| Compound | Symmetry | System | Method | Remark | Result | experiment |
|---|---|---|---|---|---|---|
| Cs2KMn2F9 | P63/mmc | - | PBE+U | - | lattice constant a 6.235 Å; lattice constant c 15.59 Å | - |
| HfTiSi4 | Amm2 | -1% uniaxial strain along [001] | PBE | - | volume 15 Å³ per atom | - |
| B2 NiZr | - | - | PBE | - | volume 17 Å³ per atom | NiZr (Cmcm): volume 16.65 Å³/atom (diffraction) |
| Zn2SeTe | R3m | - | PBEsol | - | lattice constant a 4.145 Å; lattice constant c 81.08 Å; density 5.572 g/cm³; mean distance to the nearest neighbour 2.502 Å | - |
| MoTe2 | - | nanosheet | rSCAN | - | lowest optical phonon at the zone centre (negative if imaginary) 117.7 cm⁻¹ | - |
| BiSb3S6 | Cm | - | PBE+D3 | - | formation energy -0.3 eV per atom | - |
| Sr2RuNbO6 | I4/m | -0.8% biaxial strain in the (001) plane | PBEsol | - | lattice constant a 5.532 Å; lattice constant c 7.993 Å; density 6.316 g/cm³; mean distance to the nearest neighbour 2.101 Å; shortest distance from Ru to its first shell of neighbours 1.983 Å; longest distance from Ru to its first shell of neighbours 2.010 Å | - |
| GaAlN2 | P3m1 | on the lattice of InAlN2 | SevenNet-0 (machine-learned potential) | - | shear modulus (Hill average) 84.44 GPa; Young's modulus (Hill average) 192.2 GPa; elastic constant C11 219.9 GPa; elastic constant C12 41.36 GPa; elastic constant C13 23.99 GPa; elastic constant C33 184.0 GPa | - |
| GaS | R-3m | +2.4% biaxial strain in the (0001) plane | PBE+D3(BJ) | without LO-TO splitting | highest zone-center phonon 351 cm⁻¹ | GaS (3R rhombohedral R-3m): highest zone-centre phonon 362 cm⁻¹ (film, Raman) |
| SrTiO3 | R3m | - | PBEsol | without LO-TO splitting | highest zone-center phonon 544 cm⁻¹ | SrTiO3 (cubic perovskite, Pm-3m): highest zone-centre phonon 544 cm⁻¹ (single crystal, 300 K, infrared ellipsometry) |
| SnCl5 | - | nanosheet | r2SCAN | - | density of states within about 0.2 eV of the Fermi level 0.729 states/eV per atom | - |
| RuNb4VN6 | P3m1 | - | PBEsol | - | volume 10 Å³ per atom | - |
| HfZrSi2Se8 | C222 | - | PBEsol | - | electron effective mass 0.51 electron masses | - |
| ScGaO3 | Pm-3m | - | r2SCAN | - | density of states within about 0.2 eV of the Fermi level 0.815 states/eV per atom | - |
| ZrO2 | P42/nmc | - | r2SCAN | doubtful: it includes the strain energy of another functional's geometry | energy relative to the Pca21 structure 11.32 meV/atom | - |
| Cu2CN2 | I4/mmm | - | vdW-DF-cx | - | electron effective mass 0.61 electron masses | - |